Task: estimate the PBE result for RbNaFe2O4 (space group Pc).
Answer: theoretical band gap Eg 1.70 eV

Task: estimate the DD-RSH-CAM with spin-orbit coupling result for Rb₅S₂Cl (space group No. 14).
Answer: theoretical band gap Eg 4.34 eV

Task: estimate the HSE06 result for stannous bromide (space group No. 141).
Answer: theoretical band gap Eg 1.72 eV
In the lab, SnBr2 (Pnma) shows a band gap of 3.5 eV (single crystal, 300 K, optical absorption).

Q: What does vdW-DF-cx give for YCl3 (space group P63/m)?
A: The theoretical band gap Eg is 4.08 eV.

Q: What does PBEsol give for CoRh (space group P63/mmc)?
A: The theoretical band gap Eg is 0.00 eV.

Task: estimate the HSE06 result for Sr3CaSiI4 (space group C2/m).
Answer: theoretical band gap Eg 0.85 eV

Task: estimate the HSEsol result for Na₂GaAlTe₄ (space group No. 121).
Answer: theoretical band gap Eg 1.33 eV

Q: What does PBE give for LiNiAlSi (space group No. 216)?
A: The theoretical band gap Eg is 0.00 eV.

Task: estimate the HSE06 result for lithium aluminum disulfide (space group No. 92).
Answer: theoretical band gap Eg 4.84 eV

Q: What does r²SCAN give for NaLi2B2O4F (space group Ibam)?
A: The theoretical band gap Eg is 5.83 eV.

Task: estimate the r²SCAN result for CsVMoO₆ (space group No. 74).
Answer: theoretical band gap Eg 1.81 eV

Q: What does HSE06 give for Rb₂Ni₃S₄ (space group No. 69)?
A: The theoretical band gap Eg is 2.27 eV.

Q: What does HSE06 give for V3MoO8 (space group Cmmm)?
A: The theoretical band gap Eg is 0.27 eV.

Task: estimate the HSE06 result for CaCu₂MgN₂ (space group No. 115).
Answer: theoretical band gap Eg 1.83 eV

Q: What does r2SCAN+rVV10 give for Rb₂NiI₄ (space group No. 123)?
A: The theoretical band gap Eg is 0.59 eV.

Q: What does GW (G₀W₀@r2SCAN) give for Li(NH3)Cl (space group Cmc21) (start: r²SCAN)?
A: The theoretical band gap Eg is 8.69 eV.

Task: estimate the r²SCAN result for Nb₃Mo₃Os₂ (space group No. 155).
Answer: theoretical band gap Eg 0.00 eV

Q: What does r2SCAN+U+rVV10 give for vanadium(III) bromide (space group No. 40)?
A: The theoretical band gap Eg is 0.88 eV.

Q: What does r²SCAN give for Ba₃Er₄O₉ (space group No. 143) (remark: 4f levels left out)?
A: The theoretical band gap Eg is 3.92 eV.

Q: What does HSE06 give for ordered LaTe₀.₅S₁.₅ (space group No. 28)?
A: The theoretical band gap Eg is 0.00 eV.

Q: What does HSE06 give for rhombohedral BTO?
A: The theoretical band gap Eg is 4.11 eV.
When BaTiO3 (perovskite, P4mm) is measured, the band gap is 3.3 eV (approximate).

Task: estimate the r2SCAN+U result for NiMnTcO₄ (space group No. 74).
Answer: theoretical band gap Eg 0.99 eV

Q: What does r²SCAN give for BaCu₂Te₂ (space group No. 62)?
A: The theoretical band gap Eg is 0.82 eV.

Q: What does r²SCAN give for gamma-C2S (space group No. 62)?
A: The theoretical band gap Eg is 4.80 eV.